According to GGA-PBEsol, tetragonal BaCdAgGe2 [I-4m2] has a calculated bandgap of 0.0 eV. According to HSE, monoclinic Au2CdGeSeSTe2 [Cm] has a calculated bandgap of 0.6 eV. When Mg0.25Zn0.75O (alloy, P63mc) is measured, the band gap is 3.83 eV (film, optical absorption). According to evGW@r2SCAN, tetragonal ordered Mg0.25Zn0.75O [I-42m] (+1% strain along [100], no Poisson relaxation) has a calculated bandgap of 4.1 eV. At the r²SCAN level, orthorhombic ordered Rb0.75K0.25I [Cmmm] shows a calculated bandgap of 4.5 eV. At the GLLB-SC level, In2Al2PAs3 [P3m1] (-2.4% biaxial strain in the (10-10) plane) shows a calculated bandgap of 1.6 eV. According to GGA-PBEsol, Zr2WTi3 [R-3m] has a calculated bandgap of 0.0 eV. According to HISS, monoclinic ordered Mg1.5Zn0.5OS [C2] has a calculated bandgap of 4.2 eV. According to GGA-PBEsol, rhombohedral AgSb3 [R-3m] has a calculated bandgap of 0.0 eV. According to mBJ, hexagonal SnCdSe2 [P63mc] has a calculated bandgap of 1.3 eV. According to BLYP, tetragonal MoPt4 [I4/m] (-1% equibiaxial strain in (001)) has a calculated bandgap of 0.0 eV. At the optPBE-vdW level, orthorhombic LaAuSi [Pmma] shows a calculated bandgap of 0.0 eV. At the HSE level, Sc2AsS [P63/mmc] shows a calculated bandgap of 0.0 eV.